Calculated properties

PBEsol run on TiMoSi2 (space group P21/m, No. 11), -3.6% axial strain in the [001] direction finished: lattice parameter a = 4.868 angstrom, unit-cell parameter b = 4.040 angstrom, c = 5.687 angstrom, ρ_calc = 5.939 g/cm³, nearest-neighbor distance averaged over all atoms = 2.507 angstrom, d_min(Mo–first shell) = 2.511 angstrom
PBEsol run on CsMgF3 (space group Pm-3m, No. 221), -3% axial strain in the [111] direction finished: lattice parameter a = 4.159 angstrom, ρ_calc = 4.949 g/cm³, nearest-neighbor distance averaged over all atoms = 2.245 angstrom, d_min(Mg–first shell) = 2.080 angstrom, longest center-to-vertex distance in the Mg coordination polyhedron = 2.080 angstrom, strain averaged over the two transverse directions = 0.682 %
PBEsol run on ordered Ga0.2Al0.8Sb (space group Imm2, No. 44), -0.75% equibiaxial strain in (100) finished: lattice parameter a = 4.382 angstrom, unit-cell parameter b = 21.61 angstrom, c = 6.104 angstrom, ρ_calc = 4.519 g/cm³, nearest-neighbor distance averaged over all atoms = 2.651 angstrom, d_min(Ga–first shell) = 2.638 angstrom
PBE run on Li2CdPb (space group Fm-3m) finished: lattice parameter a = 6.856 angstrom, ρ_calc = 6.874 g/cm³, nearest-neighbor distance averaged over all atoms = 2.969 angstrom; vs measured: a = 6.69 Å (diffraction)
PBE+U run on Mn2Co2Ta2O9 (space group P-3c1, No. 165) finished: lattice parameter a = 5.275 angstrom, c = 14.54 angstrom
PBE run on GeBi2Se2Te2 (space group I-4m2, No. 119) finished: lattice parameter a = 6.045 angstrom, c = 12.18 angstrom, ρ_calc = 6.741 g/cm³, nearest-neighbor distance averaged over all atoms = 2.969 angstrom, d_min(Se–first shell) = 2.961 angstrom, longest center-to-vertex distance in the Se coordination polyhedron = 3.024 angstrom
PBE run on Cu2Al3 (space group P-3m1, No. 164), -1.6% equibiaxial strain in (0001) finished: lattice parameter a = 4.076 angstrom, c = 5.081 angstrom, ρ_calc = 4.726 g/cm³, nearest-neighbor distance averaged over all atoms = 2.479 angstrom, d_min(Cu–first shell) = 2.476 angstrom, longest center-to-vertex distance in the Cu coordination polyhedron = 2.870 angstrom; vs measured: unstrained Cu2Al3 (τ3, P-3m1): a = 4.106, c = 5.094 Å
PBEsol run on Sc3BSn (space group Pm-3m, No. 221), -1% axial strain in the [111] direction finished: lattice parameter a = 4.591 angstrom, ρ_calc = 4.536 g/cm³, nearest-neighbor distance averaged over all atoms = 2.483 angstrom, d_min(B–first shell) = 2.296 angstrom, longest center-to-vertex distance in the B coordination polyhedron = 2.296 angstrom, strain averaged over the two transverse directions = 0.216 %; vs measured: unstrained Sc3BSn (antiperovskite, Pm-3m): a = 4.571 Å
PBE run on Pt3Ga3BC (space group Amm2, No. 38) finished: lattice parameter a = 2.815 angstrom, unit-cell parameter b = 7.258 angstrom, c = 12.10 angstrom, ρ_calc = 10.98 g/cm³, nearest-neighbor distance averaged over all atoms = 2.198 angstrom
PBEsol run on WMo (space group Pmm2), -2.4% uniaxial strain along [010] finished: lattice parameter a = 4.490 angstrom, unit-cell parameter b = 4.339 angstrom, c = 6.315 angstrom, ρ_calc = 15.10 g/cm³, nearest-neighbor distance averaged over all atoms = 2.682 angstrom, d_min(W–first shell) = 2.680 angstrom
rVV10 run on ordered Sn0.5Ge0.5Te (space group Pmn21, No. 31), +0.8% equibiaxial strain in (010) finished: lattice parameter a = 4.432 angstrom, unit-cell parameter b = 12.20 angstrom, c = 4.791 angstrom, ρ_calc = 5.726 g/cm³, nearest-neighbor distance averaged over all atoms = 2.911 angstrom, d_min(Te–first shell) = 2.807 angstrom
PBEsol run on Ga2AlN3 (space group P3m1), +0.75% biaxial strain in the (0001) plane finished: lattice parameter a = 3.182 angstrom, c = 15.31 angstrom, ρ_calc = 5.157 g/cm³, nearest-neighbor distance averaged over all atoms = 1.926 angstrom, d_min(Al–first shell) = 1.897 angstrom, longest center-to-vertex distance in the Al coordination polyhedron = 1.924 angstrom